We ran GGA-PBE on IrRuSi4 in P4/mmm, no. 123 (biaxially strained by +2% in the (110) plane) and found that its lattice constant a is 3.877 Å, its lattice constant c is 6.207 Å, its density is 7.229 g/cm³, its mean distance to the nearest neighbour is 2.478 Å, its shortest distance from Ru to its first shell of neighbours is 2.475 Å and its longest distance from Ru to its first shell of neighbours is 2.475 Å.
When Al3CuNiCo in Cmcm, no. 63 is calculated with r²SCAN, the lattice constant a is 4.134 Å, the lattice constant b is 8.449 Å, the lattice constant c is 8.364 Å, the density is 5.959 g/cm³, the mean distance to the nearest neighbour is 2.434 Å and the shortest distance from Co to its first shell of neighbours is 2.412 Å.
When Pd5PtMn2 in P4/mmm, no. 123 (biaxially strained by +1.6% in the (110) plane) is calculated with GGA-PBEsol, the lattice constant a is 3.856 Å, the lattice constant c is 7.845 Å, the density is 11.92 g/cm³, the mean distance to the nearest neighbour is 2.688 Å, the shortest distance from Pt to its first shell of neighbours is 2.688 Å and the longest distance from Pt to its first shell of neighbours is 2.765 Å.
When tetragonal BiOI in P4/nmm, no. 129 is calculated with PBE+D3(BJ), the lattice constant a is 4.001 Å, the lattice constant c is 9.119 Å, the density is 8.005 g/cm³ and the mean distance to the nearest neighbour is 2.692 Å. As measured, it has a = 3.999, c = 9.167 Å (powder XRD) and a density of 7.922 g/cm³ (tetragonal, 298 K).
We ran r²SCAN on Co5RuTaTi in Pmm2, no. 25 and found that its lattice constant a is 3.623 Å, its lattice constant b is 3.629 Å, its lattice constant c is 7.252 Å, its density is 10.88 g/cm³, its mean distance to the nearest neighbour is 2.530 Å and its shortest distance from Ti to its first shell of neighbours is 2.506 Å.
When BaSrHf2O6 in P4/mmm (+3% biaxial strain in the (110) plane) is calculated with GGA-PBEsol, the lattice constant a is 4.148 Å, the lattice constant c is 8.497 Å, the density is 7.710 g/cm³, the mean distance to the nearest neighbour is 2.241 Å, the shortest distance from Ba to its first shell of neighbours is 2.860 Å and the longest distance from Ba to its first shell of neighbours is 3.009 Å.
When B31 NiSi (biaxially strained by +2.4% in the (001) plane) is calculated with GGA-PBEsol, the lattice constant a is 5.204 Å, the lattice constant b is 3.456 Å, the lattice constant c is 5.362 Å, the density is 5.976 g/cm³, the mean distance to the nearest neighbour is 2.282 Å and the shortest distance from Ni to its first shell of neighbours is 2.282 Å. Experimentally, NiSi (Pnma) has a = 5.15, b = 3.35, c = 5.6 Å (powder, X-ray diffraction, on the paper's own axes). Experimentally, unstrained NiSi (Pnma) has a density of 5.99 g/cm³.
We ran GGA-PBEsol on NiCdO2 in R-3m, no. 166 and found that its lattice constant a is 3.120 Å, its lattice constant c is 15.40 Å, its density is 7.795 g/cm³ and its mean distance to the nearest neighbour is 2.159 Å.
We ran GGA-PBE on TiVCo2Si2 in Pmc21 (+2.4% uniaxial strain along [001]) and found that its lattice constant a is 3.596 Å, its lattice constant b is 6.846 Å, its lattice constant c is 6.168 Å, its density is 5.969 g/cm³, its mean distance to the nearest neighbour is 2.359 Å and its shortest distance from Co to its first shell of neighbours is 2.240 Å.
We ran PBE+D3(BJ) on 1T-SnS2 (biaxially strained by -1% in the (0001) plane) and found that its lattice constant a is 3.633 Å, its lattice constant c is 5.829 Å, its density is 4.556 g/cm³, its mean distance to the nearest neighbour is 2.574 Å, its shortest distance from Sn to its first shell of neighbours is 2.574 Å and its longest distance from Sn to its first shell of neighbours is 2.574 Å. Experimentally, unstrained SnS2 (CdI2 type, P-3m1) has a = 3.649, c = 5.902 Å (single crystal, X-ray diffraction). Experimentally, unstrained SnS2 (hexagonal, P-3m1) has a density of 4.5 g/cm³.
When AuI in P42/ncm, no. 138 is calculated with PBE+D3(BJ), the lattice constant a is 4.270 Å and the density is 8.564 g/cm³. Experiment gives it a = 4.35, c = 13.73 Å (tetragonal, powder) and a density of 8.25 g/cm³ (tetragonal).
We ran GGA-PBE on Al2O3 in R-3, no. 148 (biaxially strained by -1.5% in the (0001) plane) and found that its lattice constant a is 4.777 Å, its lattice constant c is 13.65 Å, its density is 3.766 g/cm³, its mean distance to the nearest neighbour is 1.848 Å, its shortest distance from O to its first shell of neighbours is 1.830 Å and its longest distance from O to its first shell of neighbours is 2.011 Å. Measurements on unstrained Al2O3 (phase not stated) find a density of 3.9 g/cm³ (alumina).